[rVV10] C2H4O2SSe in Pc: mean atomic volume = 11.6 Å³ per atom [measured: volume = 11.87 Å³/atom (173 K, diffraction)]
[r2SCAN meta-GGA] CsY2TlSe4 in #187: mean atomic volume = 30.8 Å³ per atom
[rVV10] Xe (xenon) in #194, pressure: 8 GPa: mean atomic volume = 36.8 Å³ per atom
[r2SCAN meta-GGA] ZnGeO3 (zinc metagermanate) in #155: mean atomic volume = 9.8 Å³ per atom
[PET-OMAD-S (machine-learned potential)] ZnP2 in R3m, +1% biaxial strain in the (11-20) plane: mean atomic volume = 15.8 Å³ per atom [measured: unstrained ZnP2 (P43212): volume = 19.82 Å³/atom (diffraction)]
[HSE06 hybrid DFT] chalcopyrite silver aluminum disulfide in #122, -2% (100) biaxial strain: mean atomic volume = 21.0 Å³ per atom [measured: unstrained AgAlS2 (I-42d): volume = 20.80 Å³/atom (diffraction)]
[DFT-LDA] Ca4S3 in #166: mean atomic volume = 24.7 Å³ per atom
[MS2] VNi2Si in #11: mean atomic volume = 11.3 Å³ per atom
[r2SCAN meta-GGA] AgZnPS2O2 in C2: mean atomic volume = 17.8 Å³ per atom
[GGA-PBEsol] Cr4MgGa in #129 (remark: not the ground state; doubtful): mean atomic volume = 13.1 Å³ per atom
[PBEsol+SOC] Sr2CoGe in R3m, -2% uniaxial strain along [0001]: mean atomic volume = 29.3 Å³ per atom
[r2SCAN meta-GGA] ZrNiAuSi2 in I-4m2: mean atomic volume = 15.3 Å³ per atom